Calculated properties

Crystal & Space group & System & Method & Remark & Result & observed \\
\hline
FeNi$_{4}$Pd$_{3}$ & I4/mmm & - & HSE06 & - & formation energy -0.25 eV/atom & - \\
wurtzite GaP & P63mc & +3.38% shear strain between [1-100] and [11-20] & DD-r²SCANH & - & calculated smallest direct gap 2.072 eV & GaP (P63mc): band gap = 2.19 eV (nanostructure, film, 10 K, photoluminescence excitation) \\
MnNa$_{2}$O$_{4}$Sn & P2/m & ferromagnetic (100) sheets with alternating magnetization & PBEsol & - & volume 11.9 Å³/atom & - \\
GePbV & P3$_{1}$12 & - & PBEsol & - & density 10.15 g/cm³; mean distance to the nearest neighbour 2.744 Å; lattice constant a 5.171 Å; lattice constant c 7.010 Å; mean distance from the Pb site to its 10 nearest neighbours 2.914 Å & - \\
GeLiNO & Pmmn & - & TASK & doubtful & hole mass (harmonic mean over directions) 0.770 m_e & - \\
PbPdS$_{2}$Te & C2/m & - & rev-vdW-DF2 & - & calculated smallest direct gap 0.532 eV & - \\
chalcopyrite AgGaS$_{2}$ & - & biaxial ε$_{∥}$ = -1.6%, (110) plane & HSE06 & doubtful: two programs disagree under PBEsol & energy relative to the unstrained cell 3.682 meV/atom & - \\
FeGe$_{2}$Mn & Cmmm & - & PBEsol & - & magnetic moment 0.16 μB/atom & - \\
C$_{7}$Ge$_{5}$ & Cm & - & PBEsol & - & density of states within about 0.4 eV of the Fermi level 0.191 states/eV per atom & - \\
HfS$_{2}$SeTe$_{3}$Zr$_{2}$ & Cm & Cm site ordering, fraction of unlike pairs = 38% & r²SCAN+D3(BJ) & - & density 6.001 g/cm³; mean distance to the nearest neighbour 2.676 Å & - \\
γ′-Co$_{4}$N & - & +2% uniaxial deformation along [001] & PBEsol & - & density 8.306 g/cm³; mean distance to the nearest neighbour 1.986 Å; shortest distance from N to its first shell of neighbours 1.826 Å; longest distance from N to its first shell of neighbours 1.871 Å; mean transverse strain -0.464 % & - \\
Al$_{2}$TaTi$_{2}$W$_{3}$ & C2 & - & PET-OMat-S (machine-learned potential) & - & formation energy -0.14 eV/atom & - \\
Cs2SnCl2At2 & I4/mmm & at 1 GPa & PBEsol & - & hole mass (harmonic mean over directions) 0.212 m_e & - \\
MgCd3Te4 & I-42m & - & LDA & - & calculated smallest direct gap 0.856 eV & - \\
PZr & P6$_{3}$/mmc & - & PBEsol & without LO-TO splitting & highest zone-center phonon 359 cm-1 & - \\
ferroelectric LiNbO3 & R3c & - & GW (G0W0@PBE) & - & calculated smallest direct gap 5.037 eV & smallest direct gap = 3.9 eV (single crystal, 298 K, direct transition) \\
AlCaInSe$_{4}$ & I$\bar{4}$ & biaxial ε$_{∥}$ = -1%, (100) plane & r²SCAN & - & electron effective mass 0.32 m_e & - \\
NiRu$_{2}$Ti & P4/mmm & - & MACE-MPA-0 (machine-learned potential) & - & bulk modulus 199 GPa & - \\
GaPdSc & P6$_{3}$/mmc & - & PBEsol & - & formation energy -0.87 eV/atom & - \\
VSiC2 & R3m & - & PET-OMat-S (machine-learned potential) & - & shear modulus (Hill average) 84.76 GPa; Young's modulus (Hill average) 222.3 GPa; elastic constant C11 353.5 GPa; elastic constant C12 120.8 GPa; elastic constant C13 109.2 GPa; elastic constant C33 381.8 GPa & - \\
β-SSn & Cmcm & - & SCAN+rVV10 & - & calculated band gap 0.45 eV & SSn (orthorhombic, Pnma): band gap = 1.07 eV (ceramic) \\
MnPrSn$_{2}$Ti & I$\bar{4}$m2 & - & MACE-MPA-0 (machine-learned potential) & - & elastic constant C44 31.84 GPa; Poisson's ratio (Hill average) 0.308; longitudinal speed of sound in a polycrystal 3.962 km/s; transverse speed of sound in a polycrystal 2.086 km/s; elastic Debye temperature 243.9 K & - \\
CoCu$_{7}$ & P$\bar{6}$m2 & - & SevenNet-0 (machine-learned potential) & - & formation energy 0.22 eV/atom & - \\
La$_{3}$Li$_{3}$Pd$_{2}$PtSi$_{3}$ & Imm2 & - & r²SCAN & - & volume 19.1 Å³/atom & - \\